Simulation summary

At the DFT (r2SCAN) level, hafnium oxide in P42/nmc, no. 137 shows a shear modulus of 63.7 GPa, a Young's modulus of 173 GPa, a Poisson ratio of 0.36, a density of 10.5 g/cm³, a hydrostatic bulk modulus of 194 GPa and a universal anisotropy index of 7.9. Experimentally, HfO2 (P21/c) has a shear modulus of 109.2 GPa (powder, sonic resonance at room temperature) and a Young's modulus of 283.6 GPa (powder, sonic resonance at room temperature). Experimentally, HfO2 (PbCl2 type, Pnma) has a bulk modulus of 340 GPa. Experimentally, HfO2 (phase not stated) has a Poisson's ratio of 0.2. Experimentally, HfO2 (tetragonal, P42/nmc) has a density of 10.01 g/cm³ (theoretical density).
At the DFT (r2SCAN) level, CuGd3S7Si in P63, no. 173 shows a shear modulus of 38.7 GPa, a Young's modulus of 98.6 GPa, a Poisson ratio of 0.27, a density of 5.31 g/cm³, a hydrostatic bulk modulus of 72.7 GPa and a universal anisotropy index of 0.18.
According to DFT (r2SCAN), palladium platinum antimonide (Pd4Pt4Sb) in I4/mmm, no. 139 has a shear modulus of 50.1 GPa, a Young's modulus of 139 GPa, a Poisson ratio of 0.39, a density of 15.8 g/cm³, a hydrostatic bulk modulus of 213 GPa and a universal anisotropy index of 1.2.
At the DFT (r2SCAN) level, Cl3Eu3LiO4Si in Pmna, no. 53 shows a shear modulus of 24.9 GPa, a Young's modulus of 63.8 GPa, a Poisson ratio of 0.28, a density of 4.95 g/cm³, a hydrostatic bulk modulus of 48.3 GPa and a universal anisotropy index of 0.26.
According to DFT (r2SCAN), CrOTe2Y in C2/m, no. 12 has a shear modulus of 32.6 GPa, a Young's modulus of 84.0 GPa, a Poisson ratio of 0.29, a density of 6.33 g/cm³, a hydrostatic bulk modulus of 62.9 GPa and a universal anisotropy index of 0.50.
According to DFT (r2SCAN), AsBLa2Pd6 in R-3m, no. 166 has a shear modulus of 39.5 GPa, a Young's modulus of 107 GPa, a Poisson ratio of 0.35, a density of 9.01 g/cm³, a hydrostatic bulk modulus of 122 GPa and a universal anisotropy index of 0.53.
According to DFT (r2SCAN), lanthanum scandium phosphide (LaSc2P3) in P-3m1, no. 164 has a shear modulus of 56.5 GPa, a Young's modulus of 140 GPa, a Poisson ratio of 0.24, a density of 4.12 g/cm³, a hydrostatic bulk modulus of 90.1 GPa and a universal anisotropy index of 0.39.
At the DFT (r2SCAN) level, Pd5Sn intermetallic in Cmme, no. 67 shows a shear modulus of 47.6 GPa, a Young's modulus of 131 GPa, a Poisson ratio of 0.37, a density of 11.5 g/cm³, a hydrostatic bulk modulus of 173 GPa and a universal anisotropy index of 1.4.
According to DFT (r2SCAN), Cu2HfSe2Te in C2/m, no. 12 has a shear modulus of 23.0 GPa, a Young's modulus of 58.8 GPa, a Poisson ratio of 0.28, a density of 7.07 g/cm³, a hydrostatic bulk modulus of 40.4 GPa and a universal anisotropy index of 0.69.
According to r2SCAN+U, NiCoFeF6 in P42nm has a shear modulus of 37.1 GPa, a Young's modulus of 101 GPa, a Poisson ratio of 0.36, a density of 4.54 g/cm³, a hydrostatic bulk modulus of 117 GPa and a universal anisotropy index of 2.6.
At the DFT (r2SCAN) level, magnesium titanium niobium nitride (Mg2TiNbN4) in P2/m, no. 10 shows a shear modulus of 163 GPa, a Young's modulus of 392 GPa, a Poisson ratio of 0.20, a density of 5.04 g/cm³, a hydrostatic bulk modulus of 220 GPa and a universal anisotropy index of 0.20.
According to DFT (r2SCAN), V6FeCo in Pm-3 has a shear modulus of 110 GPa, a Young's modulus of 280 GPa, a Poisson ratio of 0.27, a density of 7.05 g/cm³, a hydrostatic bulk modulus of 205 GPa and a universal anisotropy index of 0.36.
At the r2SCAN+U level, Ba2CoCu2O7Y in Pmmm, no. 47 shows a shear modulus of 62.5 GPa, a Young's modulus of 160 GPa, a Poisson ratio of 0.28, a density of 6.32 g/cm³, a hydrostatic bulk modulus of 112 GPa and a universal anisotropy index of 0.76.
At the DFT (r2SCAN) level, BaCaAl4O8 in P-31m shows a shear modulus of 61.0 GPa, a Young's modulus of 155 GPa, a Poisson ratio of 0.27, a density of 3.84 g/cm³, a hydrostatic bulk modulus of 111 GPa and a universal anisotropy index of 0.20.
At the DFT (r2SCAN) level, TiCrMn intermetallic in Imma, no. 74 shows a shear modulus of 79.8 GPa, a Young's modulus of 201 GPa, a Poisson ratio of 0.26, a density of 6.42 g/cm³, a hydrostatic bulk modulus of 140 GPa and a universal anisotropy index of 0.26.
At the DFT (r2SCAN) level, Hf4RhAl in I422 shows a shear modulus of 40.8 GPa, a Young's modulus of 111 GPa, a Poisson ratio of 0.36, a density of 12 g/cm³, a hydrostatic bulk modulus of 134 GPa and a universal anisotropy index of 0.23.